Computed values

Task: estimate the r²SCAN result for wurtzite InSb (P63mc) (-1.5% biaxial strain in the (0001) plane).
Answer: lattice constant a 4.555 Å, lattice constant c 7.666 Å, density 5.704 g/cm³, mean distance to the nearest neighbour 2.811 Å, shortest distance from In to its first shell of neighbours 2.811 Å and longest distance from In to its first shell of neighbours 2.839 Å
In the lab, InSb (P63mc) shows a = 4.571, c = 7.522 Å (nanostructure, X-ray diffraction). In the lab, unstrained InSb (cubic, F-43m) shows a density of 5.775 g/cm³ (300 K).

Task: estimate the r²SCAN result for Mn$_{2}$AlGe (I4mm) (+1% [110] uniaxial strain).
Answer: lattice constant a 2.754 Å, lattice constant c 14.12 Å, density 6.498 g/cm³, mean distance to the nearest neighbour 2.422 Å, shortest distance from Mn to its first shell of neighbours 2.330 Å and longest distance from Mn to its first shell of neighbours 2.917 Å

Q: What does r²SCAN give for PtPdSi$_{4}$ (P4/mmm) (at p = 10 GPa)?
A: The lattice constant a is 4.127 Å, the lattice constant c is 5.304 Å, the density is 7.607 g/cm³, the mean distance to the nearest neighbour is 2.447 Å, the shortest distance from Si to its first shell of neighbours is 2.444 Å and the longest distance from Si to its first shell of neighbours is 2.918 Å.

Q: What does r²SCAN give for ZrMoSi (Fmmm)?
A: The lattice constant a is 5.154 Å, the lattice constant b is 8.393 Å, the lattice constant c is 9.076 Å, the density is 7.284 g/cm³ and the mean distance to the nearest neighbour is 2.618 Å.

Task: estimate the r²SCAN result for Sc$_{2}$C (discandium carbide) (P-3m1).
Answer: lattice constant a 3.323 Å, lattice constant c 5.661 Å, density 3.127 g/cm³, mean distance to the nearest neighbour 2.279 Å, shortest distance from C to its first shell of neighbours 2.279 Å and longest distance from C to its first shell of neighbours 2.279 Å

Task: estimate the r²SCAN result for BaSiN$_{2}$ (I-42d) (under biaxial strain of +2.4% in the (110) plane).
Answer: lattice constant a 5.516 Å, lattice constant c 7.747 Å, density 5.458 g/cm³, mean distance to the nearest neighbour 2.013 Å, shortest distance from Ba to its first shell of neighbours 2.805 Å and longest distance from Ba to its first shell of neighbours 2.875 Å

Q: What does r²SCAN give for TiO$_{2}$ (titanium dioxide) (Fd-3m)?
A: The lattice constant a is 8.346 Å, the density is 1.825 g/cm³, the mean distance to the nearest neighbour is 1.807 Å and the mean distance from Ti to its 4 nearest neighbours is 1.807 Å.
As measured, TiO2 (phase not stated) has a density of 4.2 g/cm³ (300 K).

Q: What does r²SCAN give for WMoCuAl9 (P312)?
A: The lattice constant a is 4.862 Å, the lattice constant c is 8.711 Å, the density is 5.457 g/cm³ and the mean distance to the nearest neighbour is 2.682 Å.